crystal & symmetry & case & theory & remark & result & experiment \\
\hline
AuCuO$_4$Pb$_2$ & P4/mmm & lattice fixed to that of Ba$_2$CuAuO$_4$ & HISS & - & theoretical band gap 0.00 eV & - \\
BiGe$_2$InTe$_5$ & Cm & - & r2SCAN meta-GGA & - & density 6.219 g/cm³; mean distance to the nearest neighbour 2.805 Å; lattice constant a 13.90 Å; lattice constant b 6.117 Å; lattice constant c 9.587 Å; β of the conventional cell 133.5 ° & - \\
BaAl2O4 & P6322 & -1.5% uniaxial strain along [1-100] & B3LYP+SOC & - & volume 15.2 Å³ per atom & unstrained BaAl2O4 (P6322): volume 14.82 Å³/atom (diffraction) \\
ScGa3InN5 & Imm2 & - & HSE06 hybrid DFT & - & volume 10.4 Å³ per atom & - \\
S$_2$SeZn$_3$ & I$\bar{4}$m2 & - & PBEsol on HSE06 bands with spin–orbit coupling & doubtful & electron mobility at 300 K (mean over directions) 501.3 cm²/(V s); electron mobility at 300 K (in the basal plane) 502.3 cm²/(V s); electron mobility at 300 K (along c) 499.2 cm²/(V s); electron mobility at 300 K (in the strained plane, on average) 500.8 cm²/(V s); electron mobility at 300 K (normal to the strained plane) 502.3 cm²/(V s); hole mobility at 300 K (mean over directions) 57.72 cm²/(V s) & - \\
AlGeTa$_4$ & I422 & - & r2SCAN+SOC & - & formation energy -0.33 eV per atom & - \\
La2Ir3Ge & R-3m & - & vdW-DF-cx & doubtful: it includes the strain energy of another functional's geometry & formation energy -0.77 eV per atom & - \\
delafossite AgAlO2 & R-3m & +0.8% biaxial strain in the (0001) plane & rVV10 & - & volume 11.6 Å³ per atom & unstrained AgAlO2 (P63/mmc): volume 11.09 Å³/atom (diffraction) \\
BaGaPt & P$\bar{6}$m2 & - & DFT (PBEsol) & - & elastic constant C13 41.16 GPa; elastic constant C33 62.92 GPa; elastic constant C44 12.82 GPa; Drude plasma energy (mean over directions) 4.438 eV; Drude plasma energy (in the basal plane) 4.842 eV; Drude plasma energy (along c) 3.493 eV & - \\
C$_3$GeSn$_4$ & I$\bar{4}$2m & - & vdW-DF-cx & - & theoretical band gap 0.00 eV & - \\
Cd$_3$HgSe$_3$Te$_2$Zn & Cm & - & MACE-MPA-0+D3(BJ) (machine-learned potential) & - & transverse speed of sound in a polycrystal 1.476 km/s; elastic Debye temperature 159.5 K & - \\
GaInNa$_2$Se$_4$ & I$\bar{4}$ & external pressure of 1.5 GPa & PBE0-1/3 & without LO-TO splitting & highest zone-center phonon 268 cm⁻¹ & - \\
AuInSn$_2$ & I4/mmm & - & LDA (VWN) & doubtful & mean Fermi velocity 10.76 10⁵ m/s & - \\
Y5Si2O12 & C2/m & - & r2SCAN meta-GGA & - & volume 12.1 Å³ per atom & - \\
CaGe$_2$MnNi & I$\bar{4}$m2 & - & DFT (PBEsol) & - & bulk modulus 83 GPa & - \\
MgS$_4$V$_2$ & C2/m & lattice fixed to that of MgV$_2$Se$_4$ & r2SCAN meta-GGA & - & largest spin moment on one atom 1.858 μB & - \\